rock-salt HfN in Fm-3m | r2SCAN | density of states within about 0.2 eV of the Fermi level 0.295 states/eV per atom | mean Fermi velocity 11.21 10⁵ m/s | shear modulus (Hill average) 168.4 GPa | Young's modulus (Hill average) 423.7 GPa | elastic constant C11 628.9 GPa | elastic constant C12 123.6 GPa [experiment: shear modulus 141 GPa (isotropic average), Young's modulus 464 GPa (NaCl type), C11 679 GPa (295 K, neutron scattering), C12 119 GPa (rock salt)]
hexagonal Cl1 Li1 N1 Nb1 in #187 | PBE+D3(BJ) | density of states within about 0.2 eV of the Fermi level 0.549 states/eV per atom
orthorhombic C3 Cr1 Ta2 in #71, +2% (001) biaxial strain | TPSS | density of states within about 0.2 eV of the Fermi level 0.281 states/eV per atom | spin polarisation near the Fermi level -1.57 % | largest spin moment on one atom 2.234 μB
rhombohedral Hf1 Si2 Ta1 in #166, [112̄0] axis strained by +2%, remaining dimensions unchanged | LDA (VWN) | density of states within about 0.2 eV of the Fermi level 0.560 states/eV per atom | mean Fermi velocity 4.631 10⁵ m/s
tetragonal Ru2 Ta1 Ti1 in #123, under uniaxial strain of -1% in the [001] direction | PBE | density of states within about 0.2 eV of the Fermi level 0.826 states/eV per atom | mean Fermi velocity 2.878 10⁵ m/s | energy relative to the unstrained cell 0.215 meV/atom | uniaxial stress, positive in tension -0.632 GPa
AuC6 in P6/mmm, at 12 GPa | GFN1-xTB (tight binding) | density of states within about 0.2 eV of the Fermi level 0.288 states/eV per atom
cubic Ga4 N1 P3 in #215 | PBEsol (remark: doubtful) | density of states within about 0.2 eV of the Fermi level 0.028 states/eV per atom
Mo1 Te2, nanosheet | LDA (VWN) (remark: doubtful) | density of states within about 0.2 eV of the Fermi level 0.201 states/eV per atom
tetragonal Nb1 O4 V1 in #119 | AM05 | density of states within about 0.2 eV of the Fermi level 0.584 states/eV per atom | spin polarisation near the Fermi level 90.06 % | largest spin moment on one atom 1.663 μB
orthorhombic Cr1 Mo1 N2 in #25 | PBE | density of states within about 0.2 eV of the Fermi level 0.620 states/eV per atom | mean Fermi velocity 3.522 10⁵ m/s
rhombohedral Bi1 O3 Ti1 in #160, at the lattice parameters of BiAlO₃ | PBE | density of states within about 0.2 eV of the Fermi level 0.459 states/eV per atom
FeSbS2Te2 in P-6m2 | PBEsol | density of states within about 0.2 eV of the Fermi level 0.652 states/eV per atom | spin polarisation near the Fermi level -11.40 % | largest spin moment on one atom 1.357 μB
NbMoS3Se in P3m1, at 4.5 GPa | LDA | density of states within about 0.2 eV of the Fermi level 0.425 states/eV per atom
rock-salt LaAs in Fm-3m | PBE+SOC (remark: doubtful) | density of states within about 0.2 eV of the Fermi level 0.096 states/eV per atom
IrO2 in P42/mnm, -4.5% uniaxial strain along [001], other dimensions held | PBEsol | density of states within about 0.2 eV of the Fermi level 0.443 states/eV per atom | energy relative to the unstrained cell 46.54 meV/atom | uniaxial stress, positive in tension -31.82 GPa
tetragonal Fe1 La2 O6 Sc1 in #123, at 9 GPa | TPSS | density of states within about 0.2 eV of the Fermi level 0.372 states/eV per atom | spin polarisation near the Fermi level -81.31 % | largest spin moment on one atom 1.964 μB